{"compound": "tavorite-type lithium iron fluorosulphate", "method": "r²SCAN+U", "volume per atom [Å^3/atom]": 11.4}
{"compound": "K2Na2Zn3F10 (potassium sodium zinc fluoride)", "space_group": "I4/mmm, no. 139", "method": "HSE06 hybrid DFT", "calculated energy gap [eV]": 6.40}
{"compound": "NaInSe2", "space_group": "P63/mmc", "method": "r2SCAN meta-GGA", "volume per atom [Å^3/atom]": 24.5, "measured": "NaInSe2 (R-3m): volume = 23.79 Å³/atom (diffraction)"}
{"compound": "GaCr2WO8", "space_group": "Imm2", "method": "the learned potential PET-OMATPES, at its own relaxed structure and not DFT's", "V0 (MLIP-relaxed structure) [Å^3/atom]": 10.19, "MLIP formation energy (MLIP-relaxed structures) [eV/atom]": -2.233, "MLIP energy above competing phases (MLIP-relaxed structures) [meV atom⁻¹]": 25}